Computed values

Task: estimate the DFT-PBE result for FeCoB2 (space group Amm2).
Answer: average volume per atom 8 Å³ per atom

Task: estimate the PBE+D3(BJ) result for ordered Ge0.5Si0.5O2 (space group C2) (remark: doubtful).
Answer: hole effective mass (harmonic mean over directions) 3.455 mₑ

Task: estimate the DFT-PBEsol result for Rb3CrF6 (space group I4/mmm).
Answer: lattice parameter along the a axis 6.404 angstrom, length of lattice vector c 9.324 angstrom, ρ_calc 3.668 g cm⁻³ and avg. NN distance rNN 2.144 angstrom

Q: What does PBE+D3 give for In3GaSe4 (space group P3m1) (+1% uniaxial strain along [0001])?
A: The electron effective mass m* is 0.08 mₑ.

Task: estimate the SCAN result for SrAl2Si2 (space group P-3m1).
Answer: average volume per atom 23 Å³ per atom

Q: What does DFT-PBE give for Hf4Nb (space group P-3m1) (external pressure of 2 GPa)?
A: The calculated band-gap energy is 0.0 eV.

Task: estimate the PBE+D3(BJ) result for MoReS2Se2 (space group P-6m2).
Answer: lattice parameter along the a axis 3.255 angstrom, length of lattice vector c 12.14 angstrom, ρ_calc 7.517 g cm⁻³ and avg. NN distance rNN 2.456 angstrom

Q: What does MACE-MPA-0 (machine-learned potential) give for Eu3O2S (space group P-3m1)?
A: The formation energy from the elements is -2.6 eV/atom.

Q: What does PET-OMat-S (machine-learned potential) give for WTiO4 (space group Cmmm) (+1.2% uniaxial deformation along [001]) (remark: doubtful: it relaxed to a cell whose proportions differ from the given one's by over 8%)?
A: The strain energy per atom is 1.330 meV atom⁻¹ and the applied uniaxial stress (σ > 0 for tension) is 2.925 GPa.

Task: estimate the DFT-PBEsol result for TaNbCN (space group P3m1).
Answer: DOS within ~0.2 eV of EF 0.602 states/eV per atom and average Fermi velocity 3.771 10⁵ m/s

Task: estimate the PBE+D3(BJ) result for zinc-blende copper(I) bromide (-1% uniaxial deformation along [111]).
Answer: average volume per atom 23 Å³ per atom
As measured, unstrained CuBr (F-43m) has a volume of 23.09 Å³/atom (diffraction).

Task: estimate the PET-OMat-S (machine-learned potential) result for cubic barium disilicide.
Answer: softest optical mode frequency at q = 0 (negative if unstable) 53.27 1/cm